Pt$_3$Fe$_3$Co$_2$ in P$\bar{4}$m2, no. 115 by PBEsol → electronic DOS in a window of about ±0.2 eV centered on the Fermi energy 0.918 states/eV per atom, spin polarisation near the Fermi level -45.03 %, maximum atom-resolved spin moment 2.807 Bohr magnetons
bcc elemental chromium by PBE (remark: doubtful) → volume 11.5 Å³ per atom; vs expt.: volume 11.99 Å³/atom (diffraction)
SrVSb$_2$ in I4/mmm, no. 139, fixed SrVBi$_2$ cell by optB88-vdW → electronic DOS in a window of about ±0.2 eV centered on the Fermi energy 0.642 states/eV per atom, maximum atom-resolved spin moment 2.473 Bohr magnetons
rutile germanium(IV) oxide in P4$_2$/mnm, no. 136, uniaxially strained by -0.8% along [100] by PBEsol → lowest ω$_{opt}$(Γ) (< 0 if imaginary) 142.4 cm⁻¹
NbWTe4, sheet, +3% uniaxial strain in its plane, at right angles to a shortest lattice vector by PBEsol → electronic DOS in a window of about ±0.2 eV centered on the Fermi energy 0.708 states/eV per atom, energy difference ΔE with respect to the unstrained lattice 7.211 meV atom⁻¹, uniaxial stress as force per unit width (positive for tension) 2.194 N/m
Ta$_5$TiC$_6$ in Cmmm, no. 65 by PBE → ΔH$_f$ -0.73 eV atom⁻¹
ordered Hf$_{0.6}$Ti$_{0.4}$N in R$\bar{3}$m, no. 166, under biaxial strain of -2.4% in the (0001) plane, other dimensions fixed by RPBE → electronic DOS in a window of about ±0.2 eV centered on the Fermi energy 0.373 states/eV per atom
CrMnSe$_2$ in Imm2, no. 44 by MACE-MPA-0 (machine-learned potential) → volume 19.4 Å³ per atom
Sr3Hf2TaO9 in P-3m1 by SevenNet-0 (machine-learned potential) → lowest ω$_{opt}$(Γ) (< 0 if imaginary) -53.85 cm⁻¹
wurtzite aluminium arsenide in P6$_3$mc, no. 186 by AM05 → lowest ω$_{opt}$(Γ) (< 0 if imaginary) 69.73 cm⁻¹
AgInNF in R3m, no. 160 by PBE+D3(BJ) → crystallographic density D$_x$ 7.204 g/cm^3, average nearest-neighbour interatomic distance 2.339 Å, a 3.419 Å, length of lattice vector c 17.47 Å, avg. NN distance at the Ag site (3 neighbors) 2.554 Å
Cs4HfZrI12 in R-3m, +2% biaxial strain in the (10-10) plane by PET-OMat-S (machine-learned potential) → energy difference ΔE with respect to the unstrained lattice 1.549 meV atom⁻¹, mean in-plane normal stress in the tension-positive convention 0.235 GPa
RuNi$_3$CuAl$_5$ in P4mm, no. 99, +1.2% shear, axes [100] and [001] by MACE-MPA-0 (machine-learned potential) → energy difference ΔE with respect to the unstrained lattice 0.580 meV atom⁻¹, tangential stress 1.230 GPa
Pt$_2$NiCu$_9$ in P4/mmm, no. 123, under biaxial strain of -2% in the (110) plane by PW91 → volume 12.2 Å³ per atom
Cd2Co3O5 in I-4m2 by PBEsol → electronic DOS in a window of about ±0.2 eV centered on the Fermi energy 0.641 states/eV per atom, maximum atom-resolved spin moment 2.423 Bohr magnetons
TlAsI$_4$ in Cmmm, no. 65 by PET-OMAD-S (machine-learned potential) → ΔH$_f$ -0.40 eV atom⁻¹
MgAl$_2$S$_2$Se$_2$ in R$\bar{3}$m, no. 166, under biaxial strain of -2.4% in the (0001) plane, other dimensions fixed by LDA → theoretical bandgap energy 2.10 eV
Hf$_3$NbO$_8$ in P$\bar{4}$m2, no. 115, under biaxial strain of -2% in the (001) plane by PBE → perpendicular strain ε$_⊥$ along the (001) normal 1.141 %
CsH2AsO4 in P21/m, +0.5% uniaxial strain along [100] by PBE → electron effective mass 0.56 m0
TiAgAl$_2$ in P4/mmm, no. 123 by EAM (force field) (remark: doubtful: it relaxed to a cell whose proportions differ from the given one's by over 8%) → volume 17.3 Å³ per atom
ordered In$_{0.25}$Ga$_{0.75}$Te in P3m1, no. 156 by PBE+D3(BJ) → B$_0$ 26 GPa
wurtzite SiGe in P63mc, +2% biaxial strain in the (0001) plane by GFN1-xTB (tight binding) → energy difference ΔE with respect to the unstrained lattice 8.983 meV atom⁻¹, mean in-plane normal stress in the tension-positive convention 2.992 GPa
Cd$_2$MgSeTe$_2$ in P3m1, no. 156 by PBE0@PBE → theoretical direct band gap 1.859 eV
K6Si2O7 in P21/c, +1.6% uniaxial strain along [010] by PET-OMAD-S (machine-learned potential) → volume 16.9 Å³ per atom; vs expt.: unstrained K6Si2O7 (P21/c): volume 17.05 Å³/atom (diffraction)
cubic gallium(III) antimonide by r2SCAN+D3(BJ) (remark: without LO-TO splitting) → highest-frequency Γ mode without LO–TO splitting 225 cm⁻¹; vs expt.: highest zone-centre phonon 225.6 cm⁻¹ (zinc blende, Raman scattering)
HfZr$_2$TiO$_8$ in I$\bar{4}$2m, no. 121 by PBE → a 5.065 Å, length of lattice vector c 10.54 Å, crystallographic density D$_x$ 6.598 g/cm^3, average nearest-neighbour interatomic distance 1.988 Å, minimum distance from Ti to its nearest neighbors 1.861 Å, longest Ti–neighbour distance in the first coordination sphere 1.861 Å
In2Ga2As3F3 in R3 by r2SCAN (remark: doubtful: it includes the strain energy of another functional's geometry) → ΔH$_f$ -0.96 eV atom⁻¹
ZnTe in P6222 by PBE+D3 → theoretical bandgap energy 0.70 eV; vs expt.: ZnTe (cubic, F-43m): band gap 2.28 eV (300 K, direct)
zinc-blende GaAs in F-43m, +3% uniaxial strain along [110] by RPBE → volume 25.6 Å³ per atom; vs expt.: unstrained GaAs (F-43m): volume 22.59 Å³/atom (diffraction)
indium(II) selenide (InSe) in P6$_3$mc, no. 186 by LDA (remark: doubtful) → mean carrier speed at the Fermi energy 4.560 10⁵ m/s
2H-SiC in P63mc, started as wurtzite by GFN1-xTB (tight binding) → ΔE relative to Pmma -538.8 meV atom⁻¹
ordered Sn$_{0.25}$Ge$_{0.375}$Si$_{0.375}$ in Pm, no. 6, under biaxial strain of +2.4% in the (001) plane, other dimensions fixed by HSE06 (remark: doubtful: the step to a band edge, which was taken from another method's bands, may not hold here) → theoretical bandgap energy 0.00 eV